Computed values

NbPt5Cu2 (space group I4/mmm) was studied in RPA@r2SCAN, where its formation energy equals -0.44 eV per atom.

La2Mn2O5 (space group Pbam) was studied in HSE06, where its largest spin moment on one atom equals 3.993 μB.

HfWTi2Si4 (space group Pmm2) was studied in vdW-DF3-opt2, where its calculated band gap equals 0.00 eV.

HgI (space group I4/mmm) (2 GPa) was studied in r2SCAN+D3(BJ), where its volume equals 32.7 Å³ per atom. In experiments on HgI (I4/mmm) at ambient pressure, the volume is 34.92 Å³/atom (150 K, diffraction).

Within r2SCAN+rVV10, chloranil (C6Cl4O2) is found to have a calculated smallest direct gap of 1.574 eV.

Within AM05, L12 TiIr3 (space group Pm-3m) (6 GPa) is found to have a density of states within about 0.2 eV of the Fermi level of 0.673 states/eV per atom and a mean Fermi velocity of 4.902 10⁵ m/s.

Within r2SCAN, Ba2Pt4GeSb3 (space group P-4m2) is found to have a volume of 23.5 Å³ per atom.

Within PBEsol, Rb4IrS4 (space group C2/m) (remark: not the ground state) is found to have a bulk modulus of 19 GPa.

Within mTASK, Mg6GeO8 (space group Fm-3m) (under biaxial strain of +0.8% in the (001) plane) (remark: doubtful) is found to have a hole mass (harmonic mean over directions) of 1.407 m_e.

Within OFR2, Sn2Ti2S3Te5 (space group P3m1) is found to have a density of states within about 0.4 eV of the Fermi level of 0.590 states/eV per atom.

SnHgZn2S4 (space group I-42m) (-1% biaxial strain in the (001) plane) was studied in PBEsol, where its volume equals 23.4 Å³ per atom.

Bi2GaS4I (space group C2/m) was studied in PET-MAD-S 1.6 (machine-learned potential), where its volume equals 26.6 Å³ per atom.

Within PBE0, Zn2Hg2SSe3 (space group R3m) is found to have a volume of 25.3 Å³ per atom.

Within PBE0, Cd2LuSbO6 (space group C2/m) is found to have a calculated band gap of 3.84 eV.

Ca2MgHg4Ga3 (space group P-4m2) was studied in PET-OMat-S (machine-learned potential) (remark: without LO-TO splitting), where its highest zone-center phonon frequency equals 194 cm⁻¹.

CdSn4Se5 (space group I4/m) (under biaxial strain of +1.5% in the (001) plane) was studied in rMS-RPBEl (remark: doubtful: the cells may differ in a second way, such as a distortion that only some of them made, so their differences needn't come from the stated change), where its energy relative to the unstrained cell equals 4.235 meV/atom and its mean in-plane stress, positive in tension equals 1.718 GPa.

Within r2SCAN, AlSnO3 (space group P-31m) is found to have a bulk modulus of 117 GPa.

Within r2SCAN, Sc4ZrFe5 (space group P4/mmm) (6 GPa) is found to have a bulk modulus of 116 GPa.

Within PET-OMat-S (machine-learned potential), Pb3Hf2S7 (space group I4/mmm) is found to have a lowest optical phonon at the zone centre (negative if imaginary) of -104.5 cm⁻¹.

Within r2SCAN, MgZn5O6 (space group C222) (under biaxial strain of -1.6% in the (010) plane) is found to have a hole mass (harmonic mean over directions) of 0.673 m_e, an energy relative to the unstrained cell of 1.974 meV/atom and a mean in-plane stress, positive in tension of -1.627 GPa.

NaLiScSbS4 (space group P2/m) was studied in HSE06, where its calculated smallest direct gap equals 2.341 eV.

alpha′-Ag3In (+1.2% [110] uniaxial strain) was studied in r2SCAN, where its calculated band gap equals 0.00 eV.

Within r2SCAN, Au3Ag4Co2In3 (space group P3m1) (remark: doubtful) is found to have a density of states within about 0.4 eV of the Fermi level of 0.346 states/eV per atom and a spin polarisation near the Fermi level of -29.09 %.

Fe5Sn2Si (space group Cmmm) was studied in PBEsol (remark: not the ground state), where its lattice constant a equals 5.767 Å, its lattice constant b equals 12.04 Å, its lattice constant c equals 5.770 Å, its density equals 9.028 g/cm³, its mean distance to the nearest neighbour equals 2.471 Å and its shortest distance from Sn to its first shell of neighbours equals 2.632 Å.